formula & symmetry & method & cell volume per atom [Å³/atom] & experiment \\
\hline
Cr2O6U & P-31m, #162 & r2SCAN & 11.1 & volume 11.07 Å³/atom (diffraction) \\
cesium metaarsenite & Ama2, #40 & r2SCAN & 26.4 & - \\
Mg3ZrHg5 & I4mm & r²SCAN+rVV10 & 20.4 & - \\
NaHoGeO4 & Pnma & r2SCAN & 13.7 & volume 13.85 Å³/atom (diffraction) \\
TlAlS2 & C2/c & r²SCAN+rVV10 & 24.5 & - \\
lithium cadmium vanadate & Cmcm, #63 & r2SCAN & 12.3 & - \\
Ge3LaNi & I4mm, #107 & r2SCAN & 18.8 & - \\
CdIn2Se4 & I-42m & r²SCAN+rVV10 & 28.4 & - \\
Au3KTe2 & P-3m1, #164 & r²SCAN+rVV10 & 31.2 & - \\
CaPb2S4Sr & P4/nmm, #129 & r2SCAN & 26.1 & - \\
Li2S3Si & Imm2, #44 & r2SCAN & 19.3 & - \\
Ba2Pt & P-3m1, #164 & r²SCAN+rVV10 & 44.6 & - \\
CN2ReTh & P4/mmm, #123 & r²SCAN+rVV10 & 12.3 & - \\
SrCaAs2 & P-62m & r²SCAN+rVV10 & 28.3 & - \\
O3SnTi & P-31m, #162 & r2SCAN & 22.0 & - \\
I2PY2 & R-3m, #166 & r²SCAN+rVV10 & 30.5 & - \\
PSnSr & P4/nmm, #129 & r2SCAN & 28.7 & - \\
Sc5Si3 & P63/mcm & PBE & 19.7 & - \\
AgBr5K4 & I4/m, #87 & r²SCAN+rVV10 & 32.2 & - \\
AlInP2Se8 & P222, #16 & optB86b-vdW & 29.4 & - \\
MgN4Zr3 & Pm-3m, #221 & r2SCAN & 11.7 & - \\
HgS2Ta & Pmc21, #26 & r²SCAN+rVV10 & 21.4 & - \\
BiF6OTa & P21, #4 & r2SCAN & 16.0 & - \\
KAgO & I4/mmm & r²SCAN+rVV10 & 21.4 & volume 22.40 Å³/atom (diffraction) \\